BEEF-vdW run on Mo2In2C (P6_3/mmc, hexagonal) finished: E_f = 0.0 eV per atom
r2SCAN+D3(BJ) run on TaIrGe (P-42m) finished: V/N = 18 Å³/atom
PBEsol+DMFT run on MnO (P6_3mc, hexagonal), lattice parameters set to CdO values finished: largest long-lived d-shell local moment in the paramagnetic state = 4.885 μ_B, maximum equal-time d-shell moment = 4.897 μ_B
GGA-PBEsol run on Be3Zn3Se5Te (P3m1) finished: density ρ = 5.024 g/cm³, avg. NN distance r_NN = 2.313 Å, unit-cell parameter a = 3.853 Å, c = 19.17 Å, average Be-site bond length (4 nearest neighbors) = 2.300 Å
GGA-PBEsol run on CeFeSi (P4/nmm, tetragonal), (001) plane strained biaxially by +2.25% finished: spin polarization P close to the Fermi level = 35.02 %, highest spin moment of any atom = 0.227 μ_B, E_strained − E_unstrained = 13.20 meV/atom, mean in-plane stress (negative in compression) = 5.242 GPa
MACE-MPA-0 (machine-learned potential) run on Ag2Te3 (Fdd2) finished: V/N = 32 Å³/atom
PET-OMat-S (machine-learned potential) run on RbKLiP (P6_3mc, hexagonal) (remark: doubtful: it relaxed to a cell whose proportions differ from the given one's by over 8%) finished: compression modulus = 10 GPa
PET-OMat-S (machine-learned potential) run on AgZnTe2 (I-42d, tetragonal), under uniaxial strain of -1.5% in the [110] direction finished: E_strained − E_unstrained = 0.389 meV/atom, σ (uniaxial, tension positive) = -0.241 GPa
GGA-PBEsol run on vacancy-ordered double perovskite Cs2PtI6, (111) plane strained biaxially by +0.75% (remark: doubtful) finished: directional harmonic mean hole mass ⟨1/m_h*⟩⁻¹ = 0.778 m0
GGA-PBEsol run on TaPtNi2 (P4/mmm, tetragonal) finished: E_f = -0.4 eV per atom
GGA-PBEsol run on Co3Cu3Al2 (Amm2), +0.75% biaxial strain in the (001) plane finished: maximum distance from Al to its first-shell neighbors = 2.574 Å, out-of-plane strain ε_⊥ for the (001) orientation = -0.682 %
PET-OMAD-S (machine-learned potential) run on ZnSnAs2 (Pmm2, orthorhombic) finished: V/N = 25 Å³/atom; vs experiment: ZnSnAs2 (I-42d): volume = 25.04 Å³/atom (diffraction)
HSE run on Pd2NiSn4 (R-3m, rhombohedral), under uniaxial strain of +3% in the [1-100] direction finished: computed bandgap energy = 0.0 eV
GGA-PBEsol run on BaSr2CdSb2O (I4mm, tetragonal) finished: electronic density of states near the Fermi level (within about 0.2 eV) = 0.232 states/eV per atom
rev-vdW-DF2 run on MoSe2 (R-3m), on the lattice of SnSe2 finished: electronic density of states near the Fermi level (within about 0.2 eV) = 1.176 states/eV per atom, spin polarization P close to the Fermi level = -1.39 %, highest spin moment of any atom = 0.379 μ_B
GGA-PBEsol run on In5GaTe8 (I-4, tetragonal), under uniaxial strain of +3% in the [001] direction finished: electronic density of states near the Fermi level (within about 0.4 eV) = 0.294 states/eV per atom, E_strained − E_unstrained = 2.292 meV/atom, σ (uniaxial, tension positive) = 0.758 GPa
HSEsol run on RbBiCl6 (R-3m) finished: computed bandgap energy = 1.8 eV
PBEsol+DMFT run on SnZrV2Se8 (P2/m), at 1 GPa finished: largest long-lived d-shell local moment in the paramagnetic state = 1.100 μ_B, maximum equal-time d-shell moment = 2.035 μ_B, ratio of the quasiparticle effective mass to the band mass = 1.945
Hartree-Fock run on ZnTe (P4_2/mnm, tetragonal), under +1.5% shear between [110] and [001] finished: median energy of optical transitions = 11.49 eV
vdW-DF run on CoNi3Si8 (Cmmm, orthorhombic), (010) plane strained biaxially by +2.25% finished: V/N = 14 Å³/atom
HSE06+D3(BJ) run on C3H20N4O10 (Fmm2, orthorhombic), pressure: 3 GPa finished: V/N = 7 Å³/atom; vs experiment: C3H20N4O10 (Fmm2) at ambient pressure: volume = 8.10 Å³/atom (diffraction)
HSE run on akimotoite (MgSiO3) (R-3, rhombohedral), (11-20) plane strained biaxially by +3% finished: V/N = 9 Å³/atom; vs experiment: unstrained MgSiO3 (R-3): volume = 8.75 Å³/atom (diffraction)
r²SCAN run on Cd2SnS3 (C2/m), C2/m order finished: E_f = -0.6 eV per atom
EAM (force field) run on Ta2W3Ni (C2, monoclinic), pressure: 8 GPa (remark: doubtful: it relaxed to a cell whose proportions differ from the given one's by over 8%) finished: V/N = 15 Å³/atom
WC run on Fe6ZrGe4 (R-3m, rhombohedral), spin-parallel state finished: electronic density of states near the Fermi level (within about 0.4 eV) = 1.037 states/eV per atom, spin polarization P close to the Fermi level = -29.86 %, highest spin moment of any atom = 1.877 μ_B
r²SCAN run on In4Ga3P5Bi2 (R3m) finished: V/N = 22 Å³/atom
HSE run on GaB2N2P (P3m1, trigonal) finished: computed smallest direct gap = 1.320 eV
PET-OMat-S (machine-learned potential) run on LiHg2AlSe4 (I-42m) finished: compression modulus = 38 GPa
SevenNet-l3i5 (machine-learned potential) run on Mn6CoNi3 (P4mm, tetragonal) finished: E_f = 0.0 eV per atom
r²SCAN run on Ni2SiSe4 (Fd-3m, cubic) finished: compression modulus = 90 GPa
HSE run on anti-ThCr2Si2-type Gd2BiO2, under +4.5% shear between [100] and [001] finished: net spin moment = 2.8 μ_B/atom
rVV10 run on C12H6S6 (C2/c, monoclinic) finished: V/N = 14 Å³/atom